Calculated properties

Q: What does PBEsol give for tetragonal GaCuMg [I4mm] (on the lattice of MgPdGa)?
A: The basal-plane resistivity scaling figure of merit (ρ0λ) is 7.663 10⁻¹⁶ Ω m² and the c-axis resistivity–mean free path product is 11.28 10⁻¹⁶ Ω m².

Q: What does r2SCAN give for orthorhombic OsP4 [C222_1] (on the lattice of FeP4)?
A: The theoretical Eg^dir is 1.334 eV.
When unstrained OsP4 (h, triclinic, P-1) is measured, the band gap is 0.6 eV (powder, 450 to 500 K, thermal gap, twice the resistivity activation energy, resistivity vs temperature).

Task: estimate the TASK result for trigonal Al3As2Sb [P31m].
Answer: hole conductivity effective mass (directional harmonic mean) 0.331 m_0

Task: estimate the LDA result for tetragonal Bi2AgAsS2 [I-4m2] (at 1 GPa).
Answer: cell volume per atom 25.9 A^3/atom

Task: estimate the GLLB-SC result for trigonal Al2BAs3 [P3m1] (+3% biaxial strain in the (0001) plane).
Answer: theoretical Eg^dir 0.456 eV

Q: What does PBEsol+SOC give for orthorhombic IrCoNb2Zr2Si4 [C222]?
A: The net magnetization is 0.13 μ_B/atom.

Task: estimate the r2SCAN result for SrEuIr4Ge4 [Cmmm] (remark: without LO-TO splitting).
Answer: top zone-centre optical mode 252 cm-1

Q: What does PBEsol give for monoclinic Zn3BeSeTe3 [Cm]?
A: The lowest Γ-point phonon frequency excluding acoustic modes (imaginary reported as negative) is 41.14 cm-1.

Task: estimate the r2SCAN result for α-quartz GeO2.
Answer: cell volume per atom 13.6 A^3/atom
Experiment gives it a volume of 13.53 Å³/atom (diffraction).

Task: estimate the r2SCAN result for rhombohedral GaCdAsS [R3m].
Answer: cell volume per atom 23.9 A^3/atom

Task: estimate the HSE06 result for Rb2ZrCl2I4 [C2/m] (+1% biaxial strain in the (001) plane).
Answer: a-axis lattice constant 13.33 Å, lattice parameter b 8.357 Å, cell length c 6.756 Å, ρ_calc 3.777 g/cc, nearest-neighbor distance averaged over all atoms 2.878 Å and distance from zirconium to the closest atom in its first coordination shell 2.438 Å

Task: estimate the HSE06 result for orthorhombic AlGa2Mn3 [Cmmm] (remark: doubtful).
Answer: cell volume per atom 16.1 A^3/atom

Q: What does DD-r2SCANH give for trigonal RhKS2 [P-3m1]?
A: The theoretical energy band gap is 2.10 eV.

Q: What does LDA give for orthorhombic Au3PdScHf [Imm2]?
A: The density of electronic states g(E) within roughly 0.4 eV on either side of the Fermi level is 0.351 states/eV per atom.

Q: What does PBEsol give for Cs2AgAuTiS4 [C222]?
A: The hole conductivity effective mass (directional harmonic mean) is 0.752 m_0, the Voigt–Reuss–Hill shear modulus is 17.26 GPa, the modulus of elasticity (Hill average) is 43.57 GPa, the highest phonon frequency at q = 0 for the cell used in the calculation is 403.8 cm-1, the excess enthalpy over a mechanical mixture of C222 Cs2Ag2TiS4 and C222 Cs2Au2TiS4 is 0.736 meV atom⁻¹ and the ν_VRH is 0.262.

Q: What does PBEsol give for trigonal PbSrSO6 [P312] (on the lattice of SrGeSO6) (remark: without LO-TO splitting)?
A: The top zone-centre optical mode is 795 cm-1.

Task: estimate the OFR2 result for tetragonal Ag2Ti [P4/nmm].
Answer: ΔHf -0.03 eV per atom

Q: What does optB86b-vdW give for MoIr [Cmmm]?
A: The theoretical energy band gap is 0.00 eV.
In experiments on MoIr (Pmma), the band gap is 0 eV (a metal, no gap).

Q: What does PBEsol give for rhombohedral ordered Mg0.2Zn0.8S [R-3m]?
A: The bulk modulus B0 is 94 GPa.

Q: What does PBEsol give for monoclinic Ag2RhCoTe8 [C2/m]?
A: The ΔHf is -0.17 eV per atom.

Task: estimate the r2SCAN result for orthorhombic ZnCuMg [Imma].
Answer: electron-phonon coupling constant λ 0.202 and electron mean free path (EMFP) at 300 K 25.88 nm

Q: What does rMS-RPBEl give for cubic ZnNaK2F6 [Fm-3m]?
A: The theoretical energy band gap is 0.00 eV.

Task: estimate the r2SCAN result for orthorhombic ordered Ta0.25Nb0.75Mo [Pmmm].
Answer: intrinsic resistivity at 300 K 4.9 uOhm cm

Task: estimate the LDA result for tetragonal AlAgSe2 [P-4m2] (+1.2% biaxial strain in the (001) plane).
Answer: theoretical energy band gap 0.74 eV
In experiments on unstrained AlAgSe2 (I-42d), the band gap is 2.5 eV.